Computed values

compound	space group	case	measured	functional	result
Rh2CuNiAl2	Cmcm, no. 63	-	-	DFT (PBEsol)	density of states within about 0.4 eV of the Fermi level 0.552 states/eV per atom; energy relative to the Fmm2 order -14.76 meV/atom
LaYAl2O6	Imm2, no. 44	-	-	SevenNet-0 (machine-learned potential)	volume 11 Å³/atom
Cd2CuC10N4O8H14Cl4	P-1, no. 2	-	volume 12.39 Å³/atom (190 K, diffraction)	PET-OMat-S (machine-learned potential)	volume 13 Å³/atom
InAl3PSb3	Pmm2, no. 25	-	-	r2SCAN meta-GGA	calculated smallest direct gap 0.848 eV
CoCN2	P63/mmc	-	-	r2SCAN-L	volume 9 Å³/atom
Sr2UMnO6	Fm-3m, no. 225	-	-	SevenNet-l3i5 (machine-learned potential)	longitudinal speed of sound in a polycrystal 4.942 km/s; transverse speed of sound in a polycrystal 2.526 km/s; elastic Debye temperature 343.1 K
C4H3N3	Pc, no. 7	+4.5% strain along [001], no Poisson relaxation	-	HSE06+D3	mean distance to the nearest neighbour 1.136 Å; shortest distance from H to its first shell of neighbours 1.022 Å; longest distance from H to its first shell of neighbours 1.078 Å
BaRh3Cd2	P6/mmm, no. 191	-	-	HSE12+SOC	calculated band gap 0.0 eV
Cs2Ca2PAs	Pmma, no. 51	-	-	DFT (PBEsol)	volume 35 Å³/atom
MgZrN2	P3m1	-	-	rSCAN	hole mass (harmonic mean over directions) 0.567 m_e
Al6Se5S	P3m1, no. 156	-	-	GLLB-SC	mean electron mass 0.55 m_e
AsTaO4	P-4m2, no. 115	-	-	WC	calculated band gap 0.6 eV
LaZnGeI	R-3m, no. 166	+2.4% (0001) biaxial strain	-	rev-vdW-DF2	volume 30 Å³/atom
InSbSSe2	P3m1, no. 156	-	-	MN15-L	mean electron mass 0.19 m_e
C16H4Cl4N4	P-1, no. 2	+0.5% (001) biaxial strain	-	HSE06+D3(BJ)	calculated smallest direct gap 2.370 eV; energy relative to the unstrained cell 0.049 meV/atom; mean in-plane stress, positive in tension 0.107 GPa
Sc3PbB	Pm-3m, no. 221	-	-	PET-OMat-S (machine-learned potential)	energy of formation -0.5 eV/atom